DFT results

r2SCAN+D4 predicts that monoclinic BCl₄Br [No. 8] has a formation energy of -0.8 eV/atom.
r2SCAN+D4 gives HfTi4Te10 [P-3m1] a volume of 28 Å³/atom.
r2SCAN gives tetragonal FeMn₂P [No. 82] a density of 6.63 g/cm³, an energy above competing phases of 89 meV/atom, a cohesive energy of 3.95 eV/atom and a states at Fermi level of 0.58 per eV per atom.
HSE06 gives rhombohedral Ni₃Na₄F₁₂ [No. 148] a band gap by HSE06 of 1.94 eV.
r2SCAN+rVV10 predicts that monoclinic Hf₂RbS₄ [No. 11] (ISPIN = 1) has a formation energy of -1.8 eV/atom.
the Hubbard-I limit (on PBEsol, with multiplets scaled to measurement) gives tetragonal EuSb₂O₄I [No. 123] a charge-transfer energy from the filled bands to the 4f shell of 2.44 eV and a valence of the lanthanide in the Hubbard-I limit of 3.
r2SCAN gives Gd2Ru6Zn11 [R-3m] a density of 9.14 g/cm³, an energy above competing phases of 22 meV/atom, a cohesive energy of 3.47 eV/atom and a states at Fermi level of 0.63 per eV per atom.
r2SCAN predicts that rhombohedral Co₉FeGe₂₀ [No. 166] has a formation energy of 0.0 eV/atom.
PBE gives orthorhombic potassium cyanate [No. 46] a volume of 17 Å³/atom.
r2SCAN gives LiAlSi3O8 [C2] a formation energy of -3.0 eV/atom.
r2SCAN predicts that BaMgSn [P4/nmm] has a formation energy of -0.7 eV/atom.
PBE predicts that monoclinic Sr₂B₆O₁₁ [No. 5] has a net magnetic moment of 0.0 μB/atom.